DFT results

According to PBE, Zn5CdO6 (P3m1, no. 156) (+1% biaxial strain in the (0001) plane) has an out-of-plane strain normal to (0001) of -0.885 %.
According to GFN1-xTB (tight binding), SnGe2 (P-6m2, no. 187) has a volume of 26.9 Å^3/atom.
At the r2SCAN level, MgCd3S2Se2 (P3m1) shows a lowest zone-center optical phonon frequency (negative if imaginary) of 28.96 cm⁻¹.
At the r²SCAN+D3(BJ) level, SbGaNAs (R3m, no. 160) shows an average DOS within approximately ±0.2 eV of the Fermi level of 0.413 states/eV per atom and an average Fermi velocity of 5.637 10⁵ m/s.
At the B3LYP level, SnTiS2Se2 (P3m1) (+1% biaxial strain in the (0001) plane) (remark: doubtful: the step to a band edge, which was taken from another method's bands, may not hold here) shows a calculated energy gap of 1.36 eV.
At the LDA level, ZrHfN (Cmmm, no. 65) shows a DOS at EF of 0.485 states/eV per atom.
According to PBEsol, PbZrO3 (P4mm) (+1.2% biaxial strain in the (100) plane) has an energy difference ΔE with respect to the unstrained lattice of 2.829 meV/atom and an avg. in-plane stress (+ = tension) of 2.680 GPa.
At the SevenNet-l3i5 (machine-learned potential) level, NbTiSi4 (F222, no. 22) (+0.8% uniaxial strain along [100]) shows a volume of 14.5 Å^3/atom.
At the PBE level, BiCd2AsSe6 (P31m, no. 157) shows an E_form of -0.18 eV/atom.
At the SevenNet-l3i5 (machine-learned potential) level, bcc cobalt shows a volume of 11.0 Å^3/atom. Experimentally, Co (Fm-3m) has a volume of 11.13 Å³/atom (291 K, diffraction).
According to r2SCAN, SnTiSr2O6 (I4/m, no. 87) (on the lattice of Sr2ZrSnO6) has an electron effective mass of 0.52 m0.
According to PBE, TiSi2C3 (P3m1, no. 156) (-4.5% biaxial strain in the (0001) plane, other dimensions held) has an electron effective mass of 0.73 m0.
According to PBE, Li4Cl3Br (Cmmm, no. 65) (-2% uniaxial strain along [100]) has a calculated energy gap of 5.52 eV.
At the PET-OMat-S (machine-learned potential) level, Ga3PAsSb (P3m1, no. 156) shows an elastic stiffness coefficient c44 of 31.09 GPa, a Poisson's ratio νH in the Hill approximation of 0.245, a Vickers hardness (empirical model) of 5.103 GPa, a polycrystalline longitudinal elastic wave velocity vl of 4.532 km s⁻¹, a vt (polycrystal) of 2.634 km s⁻¹ and a Debye temperature ΘD from the average sound velocity of 298.3 K.
At the PBEsol level, rock-salt vanadium nitride shows an average DOS within approximately ±0.2 eV of the Fermi level of 0.835 states/eV per atom.
At the SevenNet-l3i5 (machine-learned potential) level, Ni4ZrSrSi4 (P4mm, no. 99) shows an elastic stiffness coefficient c44 of 47.83 GPa, a Poisson's ratio νH in the Hill approximation of 0.333, a polycrystalline longitudinal elastic wave velocity vl of 5.128 km s⁻¹, a vt (polycrystal) of 2.568 km s⁻¹ and a Debye temperature ΘD from the average sound velocity of 348.9 K.
At the SevenNet-0 (machine-learned potential) level, GaAlInSc2N5 (Cm, no. 8) (-1.5% biaxial strain in the (001) plane) shows an energy difference ΔE with respect to the unstrained lattice of 5.703 meV/atom and an avg. in-plane stress (+ = tension) of -5.615 GPa.
At the PBE0 level, HfTiO4 (P-4m2) shows a calculated energy gap of 4.71 eV. Experiment gives HfTiO4 (orthorhombic, Pbcn) an optical gap of 3.42 eV (film, as deposited, indirect allowed transition, XPS Hf:Ti 0.48:0.52, optical absorption).
According to Stillinger-Weber (force field), Hg3CdTe4 (P-43m, no. 215) has a volume of 33.8 Å^3/atom.
According to GLLB-SC, K2BaSi4 (Ima2) (+1.5% biaxial strain in the (001) plane) has a calculated minimum vertical band gap of 2.475 eV.
At the PBEsol level, a 2D slab of PbSn3S2Se2 shows a lattice parameter a of 8.292 angstrom, a unit cell dimension b of 8.518 angstrom, an average nearest-neighbor distance of 2.642 angstrom, a distance between the outermost atomic planes of 2.901 angstrom, a shortest center-to-vertex distance in the Pb coordination polyhedron of 2.661 angstrom and a longest Pb bond length in the first coordination shell of 3.039 angstrom.
According to PBEsol, LaPt2GeSn (Pmm2, no. 25) (+3% uniaxial strain along [001]) has an average DOS within approximately ±0.2 eV of the Fermi level of 0.598 states/eV per atom.
At the PBE level, Ga3As2Sb (P3m1) (+2% biaxial strain in the (0001) plane) shows an energy difference ΔE with respect to the unstrained lattice of 7.074 meV/atom and an avg. in-plane stress (+ = tension) of 2.249 GPa.
According to PBEsol, GeSi4C5 (R3m, no. 160) (at 2.5 GPa) has a lattice parameter a of 2.989 angstrom, a c-axis lattice parameter of 41.93 angstrom, a calculated density of 3.762 g cm⁻³, an average nearest-neighbor distance of 1.831 angstrom, a shortest center-to-vertex distance in the Ge coordination polyhedron of 1.893 angstrom and a longest Ge bond length in the first coordination shell of 1.893 angstrom.